HfZr₃O₈ (space group P-4m2) (+0.8% uniaxial strain along [110]) was studied in DFT (PBE), where its cell volume per atom equals 12 Å³ per atom.
lithium arsenide (space group P6₃/mmc) (on the lattice of Li3Sb) was studied in DFT (LDA), where its C33 equals 55.09 GPa, its C44 equals 14.15 GPa, its Hill-averaged Poisson ratio equals 0.130, its longitudinal sound speed in the polycrystalline material equals 4.262 km/s, its polycrystalline transverse sound velocity equals 2.780 km/s and its ΘD (elastic) equals 343.4 K.
Within DFT (LDA), Mn₄HgPb (space group P-6m2) is found to have a net magnetization of 0.1 μB per atom.
Within DFT (PBE), silver copper sulfide (space group Cmcm) (+1.5% biaxial strain in the (001) plane) is found to have a cell volume per atom of 19 Å³ per atom. Experiment gives unstrained AgCuS (Cmcm) a volume of 18.00 Å³/atom (diffraction).
lead iron tantalate (space group P4/mmm) was studied in DFT (PBEsol) (remark: not the ground state), where its C13 equals 89.61 GPa, its C33 equals 147.6 GPa, its C44 equals 72.04 GPa and its maximum local spin moment equals 2.938 Bohr magnetons. As measured, Pb2FeTaO6 (alloy, R3m) has an ordered moment of 3.08 μB (for Fe, 10 K, neutron powder diffraction).
wurtzite cadmium telluride was studied in RPBE, where its computed direct band gap equals 0.654 eV. As measured, CdTe (P63mc) has a band gap of 1.47 eV (film, UV-Vis absorption).
Within DFT (PBE), rock-salt nickel oxide (remark: not the ground state) is found to have a N(E) within ~0.2 eV of EF of 0.551 states/eV per atom.
Within PET-MAD-S 1.6 (machine-learned potential), CaCd₃Zn₂S₆ (space group P3m1) is found to have a cell volume per atom of 24 Å³ per atom.
PdNiGeSi (space group Pm) (-2% uniaxial strain along [100]) was studied in DFT (r2SCAN), where its lattice parameter a equals 5.364 Å, its cell length b equals 3.473 Å, its lattice parameter c equals 12.01 Å, its D_calc equals 7.894 g/cm3, its avg. NN distance rNN equals 2.360 Å and its minimum first-shell coordination distance d_min of Pd equals 2.377 Å.
molybdenum trioxide (space group Cmcm) (-2.4% biaxial strain in the (010) plane) was studied in rev-vdW-DF2, where its strain energy equals 18.23 meV/atom and its average in-plane stress (tensile positive) equals -9.194 GPa.
Within MEAM (force field), titanium nitride (-2% uniaxial strain along [001]) is found to have a cell volume per atom of 9 Å³ per atom. In the lab, unstrained TiN (Fm-3m) shows a volume of 9.49 Å³/atom (diffraction).
TaWCN (space group P3m1) was studied in DFT (PBEsol), where its cell volume per atom equals 11 Å³ per atom.
In₅AlAs₆ (space group Cm) was studied in DFT (r2SCAN), where its average As-site bond length (4 nearest neighbors) equals 2.614 Å.
NaMgAs (space group P4/nmm) (+1.2% biaxial strain in the (001) plane) was studied in SevenNet-0+D3(BJ) (machine-learned potential) (remark: without LO-TO splitting), where its ω_max(Γ) equals 285 cm⁻¹.
Hf₃SnO₈ (space group C2/c) was studied in DFT (LDA), where its formation energy from the elements equals -3.5 eV per atom.
Within PBE+D3(BJ), Zn₅SSe₂Te₂ (space group R3m) (remark: doubtful: it includes the strain energy of another functional's geometry) is found to have a formation energy from the elements of -0.6 eV per atom.